DFT results

| crystal | space group | observed | functional | result |
|---|---|---|---|---|
| HoNi5B2 | Immm | - | r2SCAN+rVV10 | density ρ 9.21 g/cm^3; energy above the convex hull of competing phases 12 meV per atom; D(EF) 0.50 per eV per atom |
| MgTe₃Zn₂ | Cc | - | r2SCAN+rVV10, Reuss's bound at 300 K | Reuss-averaged bulk modulus BR at 300 K (r2SCAN+vdW) 45.8 GPa |
| SnP | I4mm | - | Meep, on r2SCAN | WGP ER (λ = 193 nm) 14.4 dB; WGP transmittance at 193 nm 31 % |
| Ba₂InTe₅Y | Cmc2₁ | - | Boltzmann equation in r2SCAN | fractional contribution of intermode tunnelling to κph at T = 300 K from the phonon Boltzmann equation in r2SCAN 10.14 %; ratio of maximum to minimum directional lattice thermal conductivity at 300 K from the Boltzmann transport equation with the r2SCAN functional 3.27; lowest directional κL at 300 K (r2SCAN, phonon BTE) 0.57 W/mK; average phonon linewidth-to-frequency ratio at 300 K from the Boltzmann transport equation with r2SCAN 1.88 %; lattice thermal conductivity (κxx + κyy + κzz)/3 at 300 K (r2SCAN, BTE) 1.07 W/mK |
| Cu₂NbNi₅ | I4/mmm | - | G0W0 from r2SCAN | hot-electron lifetime at 2 eV (G0W0) 7.4 fs; G0W0 electron inelastic mean free path at 2 eV 2.8 nm; G0W0 electron inelastic mean free path at 5 eV 1.4 nm; quasihole lifetime at 2 eV from one-shot GW 2.9 fs; hot-hole inelastic mean free path λh at 2 eV from one-shot GW 0.4 nm |
| In₇Y | Fm-3m | - | r2SCAN meta-GGA | r2SCAN square-wire resistivity ρ (w = 8 nm, T = 300 K) 42.1 μΩ cm |
| YAu | Cmcm | - | r2SCAN meta-GGA | compression modulus 90 GPa |
| RhZn(211) surface | Pm-3m | - | r2SCAN meta-GGA | surface energy 2.12 J m-2 |
| B₂O₆PbTi | R-3 | - | HSE06 hybrid DFT | formation enthalpy -2.46 eV atom⁻¹ |
| ordered Mg₀.₇₅Zn₀.₂₅S | P-43m | - | HSE06 hybrid DFT | largest principal value of the lattice thermal conductivity tensor at 300 K (HSE06, phonon BTE) 17.82 W/mK |
| HfN | P63/mmc | - | r2SCAN, harmonic | maximum phonon energy ħω_max (r²SCAN) 594 cm^-1; DFT (r2SCAN) frequency of the lowest-lying period-doubling lattice mode (imaginary taken as negative) 53 cm^-1; ω_upper/ω_lower of the lowest phonon gap (r2SCAN, 1 for no gap) 2.079 |
| nitratine (NaNO3) | R-3c | volume 12.48 Å³/atom (293 K, diffraction) | rev-vdW-DF2 | average volume per atom 12.4 A^3/atom |
| zircon-type AsO₄Y | - | density 4.87 g/cm³ (chernovite) | HSE06 hybrid DFT | calculated minimum direct band gap 6.19 eV; bandgap calculated with spin–orbit coupling (SOC) 6.19 eV; density ρ 4.82 g/cm^3; energy above the convex hull of competing phases -177 meV per atom |
| Mn₄RhS₈ | R3m | - | HSE06 hybrid DFT | calculated Eg 0.00 eV |
| N₃Sc₂Y | P-3m1 | - | r2SCAN meta-GGA | average volume per atom 12.4 A^3/atom |
| SrNd2O4 | Fd-3m | - | a model fitted to full electron-phonon transport (PBEsol, on bands fitted to HSE06's) | optimized power factor S²σ for electron doping (directional mean, model calibrated on full matrix elements) 2.5 μW/(cm K²) |